First-principles data

Calculations on rocksalt LiCl with LAK yield a volume of 16.6 Å³/atom. In the lab, it shows a volume of 17.00 Å³/atom (diffraction).

With SevenNet-l3i5+D3(BJ) (machine-learned potential), we obtain for ordered Zn2Ge0.5Si0.5O4 in I-4, No. 82 (uniaxial [001] strain of +0.75%) a volume of 12.0 Å³/atom.